Calculated properties

Crystal	Space group	Case	Theory	Remark	V/N [Å³ per atom]	measured
Ga5N2As3	R3m	at 12 GPa	r2SCAN meta-GGA	-	16.2	-
Ba2RuRhSi2	P-4m2, tetragonal	-	HSE06 hybrid DFT	doubtful: it relaxed to a cell whose proportions differ from the given one's by over 8%	28.6	-
SrMg2InZn	I4mm	-	PET-OMAD-S (machine-learned potential)	-	25.3	-
B2 YZn	-	-	DFT-LDA	-	20.9	volume = 22.90 Å³/atom (diffraction)
Ti3Pd5	P4/mmm, tetragonal	-	BEEF-vdW	-	15.9	-
BaCaBiH	P-6m2	-	AM05	-	28.7	-
HfMo4Se10	P-3m1, trigonal	-	rVV10	-	21.9	-
LaTi2Si2N	I4/mmm, tetragonal	-	r2SCAN+D3(BJ)	-	17.3	-